When Y substituting for Sr in SrBi2O4 [C2/m] (1 in 4) is calculated with HSE06+D3(BJ), the computed width of the largest electronic gap close to EF is 3.265 eV and the computed E_LUMO − E_HOMO is 0.000 eV. We ran DFT-PBEsol on La₂Ru₃Fe [R3̄m] and found that its D(E) averaged from about 0.4 eV below to about 0.4 eV above EF is 1.170 states/eV per atom, its spin polarisation near the Fermi level is -19.54 % and its largest local magnetic moment (spin contribution) is 2.376 Bohr magnetons. We ran DFT-PBEsol on the (1 0 1) face of WRh [P4/mmm] (8.9 Å thick film) and found that its D(E) averaged from about 0.2 eV below to about 0.2 eV above EF is 0.946 states/eV per atom. We ran SevenNet-0 (machine-learned potential) on PdFe₅Pt [Cm] and found that its VRH shear modulus G is 54.79 GPa, its polycrystalline Young's modulus (Hill) is 147.5 GPa, its Γ-point frequency of the computational cell's topmost phonon branch is 263.4 cm⁻¹, its isotropic Poisson ratio (VRH) is 0.346, its polycrystalline longitudinal elastic wave velocity vl is 4.650 km s⁻¹ and its speed of sound (shear waves, polycrystal) is 2.254 km s⁻¹. We ran HSEsol on the (1 0 0) face of SrFeB [P4/nmm] (9.2 Å thick film) and found that its magnetic moment per atom is 0.62 μB/atom. We ran DFT-PBEsol on the (010) surface of Tl3SeF [P21/m] (8.4 Å film) and found that its electron affinity χ is 2.89 eV. We ran PBEsol+SOC on UAuSn [P63/mmc] and found that its D(E) averaged from about 0.2 eV below to about 0.2 eV above EF is 1.637 states/eV per atom, its largest local magnetic moment (spin contribution) is 2.312 Bohr magnetons and its highest atom-resolved orbital moment mL in absolute value is 1.336 Bohr magnetons. When UAuSn (alloy, P63/mmc) is measured, the ordered moment is 1.1 μB (for U, neutron powder diffraction). We ran HISS on the (101̄1) face of Nb₃N₂ [R3̄c] (6.5 Å thick film) and found that its computed energy band gap is 0.00 eV. We ran DFT-r2SCAN on substitutional Ru on the Ir site (Ru_Ir) in IrSn [P3̄m1] (1 out of 18) and found that its D(E) averaged from about 0.4 eV below to about 0.4 eV above EF is 0.413 states/eV per atom. We ran DFT-PBEsol on La₅InSc₂O₁₂ [P1] (remark: doubtful) and found that its hole eff. mass (directional harmonic avg.) is 2.717 m0. When a neutral H interstitial in La8As3PSe4 [R-3m] (32-atom cell) is calculated with DFT (LDA), the D(E) averaged from about 0.4 eV below to about 0.4 eV above EF is 0.413 states/eV per atom. We ran DFT-HSE06 on ordered InGaSn₀.₅Ge₀.₅Te₃ [Amm2] and found that its D(E) averaged from about 0.4 eV below to about 0.4 eV above EF is 0.335 states/eV per atom and its mixing enthalpy with respect to I4mm InGeGaTe₃ and I4mm InSnGaTe₃ is 5.098 meV per atom.